Computed values

compound  space group  method  static k value  experiment
chalcopyrite BeSiN2  -  r²SCAN  8.3  -
MnSiO3  P21/c  r2SCAN+U, with HSE06's ε∞  8.5  MnSiO3 (rhodonite, P-1): static permittivity 7.1 (natural mineral)
Ba3TiO5  Amm2  r²SCAN  62.6  -
Nb2Ta2CaSrO12  P2/c  r2SCANh  16.3  -
AlCsO2  P2/m  r2SCAN0  9.3  -
BaO  P63/mmc  r²SCAN  19.6  BaO (Fm-3m): static permittivity 31.1 (two-terminal capacitance at 1 MHz)
ZnHgSi2As4  I-4  HSEsol  13.9  -
Nd3AlS6  Cmc21  HSEsol  11.8  -
Mg5Sn3(CN2)2N6  R-3m  r²SCAN  16.2  -
MgSn6Ge7Te14  R3  r2SCAN+rVV10  351.0  -
V2CrAlO8  C2/m  r2SCAN+U, with HSE06's ε∞  8.9  -
HfP2O7  P21/c  r²SCAN  7.0  -
Al2WO6  P42/mnm  r2SCAN+U  18.6  -
Be2Li3NaF8  Ima2  r²SCAN  12.7  -
Hf3RbCs2Ge3SbO16  Cm  r2SCANh  8.1  -
Ti2GdTlO6  Cmc21  r2SCAN, with HSE06's ε∞  26.8  -
HfO2  Pnma  PBE0  14.9  HfO2 (phase not stated): static permittivity 25 (298 K)
CaLiAsO4  P31c  r²SCAN  10.0  -
AlN  P3m1  r²SCAN  8.1  AlN (wurtzite, P63mc): static permittivity 8.5 (approximate)
KLuW2O8  C2/c  r²SCAN  13.0  -
antipovite (Cu5O10P2)  -  r2SCAN+U, with HSE06's ε∞  7.8  -
ZrScLaBaO6  C2/m  LDA  37.8  -
Ti4BiAgBa2O12  Amm2  r2SCANh  36.6  -
ErBO3  P-1  PBE0  12.6  -
Na2Mo2O7  C2/m  HSE06  6.3  Na2Mo2O7 (Cmce): static permittivity 13.4 (ceramic, microwave, cold sintered, 93.7% dense)
Bi4As4O11S  P-1  r2SCAN+D4  19.4  -
Bi2Ti2O7  P32  r2SCANh  114.3  Bi2Ti2O7 (Fd-3m): static permittivity 104
SnAlPO6  P312  r²SCAN  11.6  -
VNbTiO6  C2/m  r2SCAN, with HSE06's ε∞  22.5  -
ZnCdMg2Si3As6S  P1  r2SCANh  10.6  -
HfTeO4  Pca21  r2SCAN+D4  23.8  -
Be2ZnN2  R-3m  r²SCAN  11.5  -